DFT results

Calculations on cobalt digermanide (CoGe2) (space group Fm-3m, no. 225) with r2SCAN meta-GGA yield a volume of 14.6 Å^3/atom.
Calculations on Sn2VO4F (space group P21/c, no. 14) with r2SCAN+rVV10 yield a volume of 13.3 Å^3/atom.
Calculations on Ba3Ni3As4 (space group P2/m, no. 10) with r2SCAN meta-GGA yield a magnetic moment per atom of 0.00 μB per atom.
With DFT (PBEsol), we obtain for Mg2Ta3Be12C10 (space group P4/mmm) a theoretical density of 6.07 g/cm3, an E_compound − E_competing phases of 74 meV/atom and a N(E_F) of 0.10 per eV per atom.
With r2SCAN+U, we obtain for NiHf2O5 (space group P-1, no. 2) a volume of 11.7 Å^3/atom.
Calculations on TlYbZnCl7 (space group P-1) with r2SCAN meta-GGA yield a theoretical density of 3.87 g/cm3, an E_compound − E_competing phases of 18 meV/atom and an E_coh per atom of 3.10 eV per atom.
With r2SCAN meta-GGA, we obtain for iron monoaluminide (FeAl) (space group P4/mmm, no. 123) a maximum magnetic moment on an individual atom of 2.46 μB, a saturation magnetisation μ_0M_s of 0.00 T, a magnitude of the spin polarisation of the Fermi-level density of states of 0.00 % and a ferromagnetic stabilization energy relative to the lowest competing magnetic order of -111.3 meV per magnetic atom. Experimentally, FeAl (Pm-3m) has an ordered moment of 0 μB (for Fe).
Calculations on Nb6Mn6BeSi3As2 (space group P3, no. 143) with r2SCAN meta-GGA yield a bulk modulus K of 154 GPa.
With r2SCAN+U, we obtain for MgNiFeRuO6 (space group R3, no. 146) a maximum magnetic moment on an individual atom of 3.92 μB, a saturation magnetisation μ_0M_s of 0.68 T and a ferromagnetic stabilization energy relative to the lowest competing magnetic order of -119 meV per magnetic atom.
With the RPA on formation and cohesion (on r2SCAN's orbitals), we obtain for LaYIn4 (space group Amm2, no. 38) (remark: from fcc In) an ACFDT-RPA formation energy of -0.53 eV per atom.
Calculations on Li3Sc3MgCu4Ga4 (space group R3m, no. 160) with DFT (PBEsol) yield a magnetic moment per atom of 0.00 μB per atom.
Calculations on CoNb4SiTe2Se2 (space group Ibam, no. 72) with r2SCAN+rVV10 yield a maximum magnetic moment on an individual atom of 1.58 μB, a saturation magnetisation μ_0M_s of 0.00 T, a magnitude of the spin polarisation of the Fermi-level density of states of 0.00 % and a ferromagnetic stabilization energy relative to the lowest competing magnetic order of -10 meV per magnetic atom.
Calculations on LaTaN2S (space group P4mm, no. 99) (light: lamp, lifetime: 1, gap: HSE06, bands: semilocal) with AMSET (on r2SCAN's bands) yield an electron mobility μ_n in the solar cell of 76.5 cm²/(V s) and a hole mobility (μ_h) of the cell's absorber of 12.7 cm²/(V s).
Calculations on CrNb5O6 (space group I4/mmm, no. 139) with r2SCAN meta-GGA yield a theoretical density of 7.01 g/cm3, an E_coh per atom of 6.53 eV per atom and a N(E_F) of 0.296 per eV per atom.
With r2SCAN meta-GGA, we obtain for a (011) slab of MnFeB (space group C2/m, no. 12) a γ_surf of 2.44 J/m^2.
Calculations on ZnSeF6 (space group Pnma, no. 62) with r2SCAN+rVV10 yield a magnetic moment per atom of 0.00 μB per atom.